| crystal | symmetry | case | experiment | theory | remark | result |
|---|---|---|---|---|---|---|
| HfNbW2Si4 | Pmm2 | - | - | r²SCAN | - | formation energy per atom -0.17 eV per atom |
| NaLaS2 | R-3m | - | - | GGA-PBEsol | - | formation energy per atom -1.87 eV per atom |
| GaAlAsBi | Pmm2 | - | - | GGA-PBE | - | lowest zone-center optical phonon frequency (negative if imaginary) 53.91 1/cm |
| Ge2SbGaTe5 | P3m1 | (0001) in-plane biaxial strain of +2.4%, no out-of-plane cell relaxation | - | LDA | doubtful: the k-mesh, or the interpolation on it, may be too coarse | density of states N(E) averaged over approximately E_F ± 0.2 eV 0.270 states/eV per atom |
| Sn3N4 | I-43d | - | - | RPBE | doubtful: it includes the strain energy of another functional's geometry | formation energy per atom 0.52 eV per atom |
| SnPbSi2Ge4 | I-4 | -2% biaxial strain parallel to (001) | - | GFN1-xTB (tight binding) | - | volume per atom 25.6 Å3/atom |
| VPt2Se4Te2 | P-3m1 | -2% biaxial strain parallel to (0001) | - | GGA-PBE | - | density of states N(E) averaged over approximately E_F ± 0.2 eV 0.449 states/eV per atom; DOS spin polarization near E_F 64.51 %; maximum site-projected spin moment 1.975 Bohr magnetons |
| Ni2GeSi | P2_1 | - | - | MACE-MPA-0 (machine-learned potential) | - | bulk modulus B_0 157 GPa |
| Mg4MnO5 | I4/mmm | (001) in-plane biaxial strain of +2%, no out-of-plane cell relaxation | - | rigid-ion Morse (force field) | - | strain energy E_s 8.418 meV atom⁻¹; ⟨σ_∥⟩ (tension positive) 6.476 GPa |
| MgCd3S4 | Pm | lattice parameters set to MgZn3S4 values | - | GGA-PBEsol | - | computed bandgap energy 1.65 eV |
| Ga2AlPAs2 | Pm | - | - | GGA-PBE | - | m_e* 0.07 m_0 |
| GdOBr | P4/nmm | -3% biaxial strain in the (001) plane, other dimensions held | - | PBE+D3(BJ) | - | total magnetic moment per atom 2.33 Bohr magnetons per atom |
| GeSi5 | C2/m | uniaxial ε_[010] = +2%, ε_⊥ = 0 | - | HSE | - | computed bandgap energy 1.03 eV |
| β-brass (CuZn) | Pm-3m | - | - | PBEsol+SOC | - | density of states N(E) averaged over approximately E_F ± 0.2 eV 0.244 states/eV per atom; average Fermi velocity 13.46 10⁵ m/s |
| Pb3WS6 | Fm-3m | - | - | rSCAN | doubtful: it includes the strain energy of another functional's geometry | formation energy per atom -0.18 eV per atom |
| Nb2CuAl | Pmmm | +1% biaxial strain parallel to (001) | - | GGA-PBEsol | - | volume per atom 15.6 Å3/atom |
| BiSbS3 | - | sheet | - | HSE03 | doubtful | ionization potential 6.32 eV |
| SnSi3C2Ge2 | Pmm2 | - | - | GGA-PBEsol | - | unit-cell parameter a 3.189 Å; cell length b 3.782 Å; cell parameter along the c axis 10.79 Å; D_calc 4.750 g/cm³; average nearest-neighbour interatomic distance 2.070 Å |
| Fe2CoPtNi4 | Pmm2 | - | - | GGA-PBEsol | - | formation energy per atom -0.10 eV per atom |
| rock-salt LiCl | - | +3% biaxial strain parallel to (111) | LiCl (Fm-3m): highest zone-centre phonon 201 cm⁻¹ (film, far-infrared transmission) | LDA | without LO-TO splitting | top zone-centre optical mode 200 1/cm |
| NaLaFeTaO6 | F-43m | - | - | GGA-PBEsol | doubtful | D_calc 6.794 g/cm³; average nearest-neighbour interatomic distance 2.125 Å; unit-cell parameter a 7.849 Å; mean Na-site bond distance (CN = 12) 2.775 Å |
| RhCo | P-6m2 | +1.5% biaxial strain in the (11-20) plane | - | rVV10 | - | total density of states (TDOS) at E_F 1.107 states/eV per atom; average Fermi velocity 3.576 10⁵ m/s; DOS spin polarization near E_F -33.11 %; maximum site-projected spin moment 1.947 Bohr magnetons; strain energy E_s 7.033 meV atom⁻¹; ⟨σ_∥⟩ (tension positive) 5.887 GPa |
| Pb4SSe3 | I4/mmm | uniaxial [001] strain of +2.25% | - | GGA-PBEsol | - | volume per atom 28.3 Å3/atom |
| HfS2 | - | isolated sheet, uniaxial strain ε_xx = +4%, x ∥ shortest lattice vector | - | GGA-PBEsol | - | computed minimum direct energy gap 1.697 eV |
| beta-Ti3Au | Pm-3n | +2% biaxial strain parallel to (001) | unstrained Ti3Au (Pm-3n): volume 16.54 Å³/atom (diffraction) | EAM (force field) | - | volume per atom 18.9 Å3/atom |
| MgCdZnO3 | P3m1 | +2% biaxial strain in the (11-20) plane | - | GW (G0W0 from PBE) | - | computed bandgap energy 2.09 eV |
| Sn2Ge2SSe3 | Pm | +3% biaxial strain parallel to (001) | - | rVV10 | - | volume per atom 27.3 Å3/atom |
| GeAs2STe3 | Imm2 | external pressure of 2 GPa | - | LDA | - | volume per atom 24.8 Å3/atom |
| CsSnI2Br | Imma | C2/m atomic arrangement | - | GGA-PBEsol | - | D_calc 4.477 g/cm³; average nearest-neighbour interatomic distance 3.221 Å; unit-cell parameter a 8.419 Å; cell length b 12.29 Å; cell parameter along the c axis 8.395 Å |
| MgSn2O5 | Cmcm | - | - | MACE-MPA-0 (machine-learned potential) | - | volume per atom 13.4 Å3/atom |
| Mg2SiO4 | I4/mmm | - | Mg2SiO4 (forsterite, Pnma): formation enthalpy -2178 kJ/mol (298 K) | GGA-PBE | - | formation energy per atom -2.44 eV per atom |
| SrSnTi2O6 | P4/mmm | - | - | HSE03 | - | computed bandgap energy 2.33 eV |